compound; symmetry; case; method; remark; result; experimental value
WMoAl10; P312; neutral aluminum monovacancy (V_Al) (site 4 of 5), 36 atoms per supercell, pure elements as reference; PBEsol; -; defect formation energy 2.05 eV; -
Li4CoCuIn2; R3m; -; PBEsol; -; "lattice parameter a 4.345 Å; length of lattice vector c 21.51 Å"; -
InGaO3; Cm; neutral interstitial copper atom (Cu_i), 30 atoms per supercell, pure elements as reference; MACE-MPA-0+D3(BJ) (machine-learned potential); -; defect formation energy 2.11 eV; -
MoCrAl(110) surface; I4mm; 4.4 Å thin film; r2SCAN; doubtful; DOS within ~0.2 eV of E_F 0.895 states/eV per atom; -
TiSnSe4; P2/m; sheet, 2 layers; PBE+D3(BJ); -; vacuum work function 5.72 eV; -
Fe2CoNi; Pmmm; -; MACE-MPA-0 (machine-learned potential); -; "Hill shear modulus 50.36 GPa; Hill-averaged Young's modulus 135.6 GPa"; -
MoPt(100) surface; Pmma; 11.3 Å thin film; PBE; -; "nearest-neighbor distance averaged over all atoms 2.700 Å; distance between the top and bottom atomic planes of the slab 8.953 Å; minimum interatomic distance 2.657 Å"; -
Ca3Cu2O4Cl2; I4/mmm; -; r2SCAN; -; "lattice parameter a 3.836 Å; length of lattice vector c 21.53 Å"; a = 3.861, c = 21.349 Å (powder X-ray diffraction)
vacancy-ordered double perovskite Cs2SnCl6; Fm-3m; -; LDA; -; volume per atom 28.0 Å3/atom; volume = 30.77 Å³/atom (diffraction)
rock-salt YN(110) surface; -; 10.4 Å thin film; PBEsol; doubtful: it includes the strain energy of another functional's geometry; surface energy 2.26 J/m²; -
MoAlB MAB phase(001) surface; Cmcm; 7.7 Å thin film; PBE; -; DOS within ~0.2 eV of E_F 0.498 states/eV per atom; -
WMo7N8; Cm; neutral Mo vacancy (site 5 of 5), 32-atom cell; r2SCAN; -; DOS within ~0.4 eV of E_F 0.373 states/eV per atom; -
H4NF; P63mc; S substituting for N, 1 in 6; LDA; -; "lattice parameter a 4.490 Å; length of lattice vector c 7.348 Å; avg. dopant–NN distance (4 neighbors) 1.642 Å; change in cell volume per atom 11.44 %"; -
hexagonal close-packed Ni(0001) surface; -; 14.3 Å thin film; PBE; doubtful; magnetic moment per atom 0.61 μB/atom; -
luzonite-type AlGa3As4; -; -; GFN1-xTB (tight binding); -; bulk elastic modulus 48 GPa; -
MnNi3; -; (111) film, about 8 Å thick, with Co for the outermost Ni; PBEsol; -; "nearest-neighbor distance averaged over all atoms 2.455 Å; separation of the outermost nuclei along the surface normal 6.270 Å; substituent–host nearest-neighbor distance in the film 2.451 Å"; -
wurtzite GaP; P63mc; (10-10) surface, 13.2 Å film; PET-OMat-S (machine-learned potential); -; surface energy 0.65 J/m²; GaP (F-43m): surface energy = 1.5 J/m² (single crystal, (110) face, indentation bend fracture)
Li3LaCSe; P3m1; -; SevenNet-0 (machine-learned potential); -; "Hill shear modulus 36.19 GPa; Hill-averaged Young's modulus 89.52 GPa; elastic tensor component C11 118.2 GPa; elastic tensor component C12 45.10 GPa; elastic tensor component C13 19.89 GPa; elastic tensor component C33 108.1 GPa"; -
Li2AlInW4O16; C2; -; HSE06@PBE; -; calculated E_g 4.70 eV; -
W2CoB2(100) surface; Immm; 6.3 Å thin film; PBEsol; -; DOS within ~0.2 eV of E_F 0.553 states/eV per atom; -
AgGa2; P4/mmm; neutral interstitial hydrogen atom (H_i), gallium-rich, 24 atoms/cell; LDA; doubtful: it includes the strain energy of another functional's geometry; defect formation energy 0.29 eV; -
YNbO4(001) surface; P2/c; 7.9 Å thin film; PBEsol; -; E_vac − E_CBM 3.64 eV; -
In2CS; P3m1; tin substituting for indium (Sn_In) (4-fold site), (0001) biaxial strain ε_∥ = +1% (ordered-cell indexing), 25% Sn; HSE06; doubtful: the moment doesn't fit the electron count, so bands are partly filled on this k-mesh; "calculated E_LUMO − E_HOMO 0.000 eV; total spin magnetic moment of the cell 0.613 μB; maximum local spin moment 0.147 μB"; -
Pb2SO; -; two-dimensional (2D) nanosheet; PBE; doubtful: the cell and its end members may not have kept one structure; mixing energy relative to isostructural PbO and PbS sheets 259.6 meV per atom; -
Sc2Ti2O7; C2/m; magnesium substituting for scandium (Mg_Sc), 25% Mg substitution; PBEsol; -; "calculated largest gap near E_F 3.554 eV; calculated E_LUMO − E_HOMO 0.000 eV"; -
Hf5S8Se2; P-3m1; arsenic substituting for selenium (As_Se), site fraction 1/6; PBE+D3(BJ); -; "lattice parameter a 3.619 Å; length of lattice vector c 28.89 Å; avg. dopant–NN distance (3 neighbors) 2.679 Å; change in cell volume per atom -0.993 %"; -
B31 NiSi(001) surface; -; 8.4 Å thin film; PBE; -; vacuum work function 4.51 eV; NiSi (Pnma): work function = 4.84 eV
MgGa3; P63/mmc; -; r2SCAN; doubtful; DOS within ~0.4 eV of E_F 0.386 states/eV per atom; -
In2SeS; Cm; two-dimensional (2D) nanosheet, 1-layer slab; PET-OMat-S+D3(BJ) (machine-learned potential); -; formation energy -0.48 eV atom⁻¹; -
MgZn5S3Te3; P31m; -; PBEsol; -; "transverse sound velocity v_t of the polycrystalline aggregate 2.200 km/s; Debye temperature from elastic constants 253.8 K"; -
Ge4Si; Cm; -; PBEsol; -; calculated E_LUMO − E_HOMO 0.076 eV; -
W3Mo2(001) surface; C2/m; 10.0 Å thin film; EAM (force field); -; surface energy 2.55 J/m²; -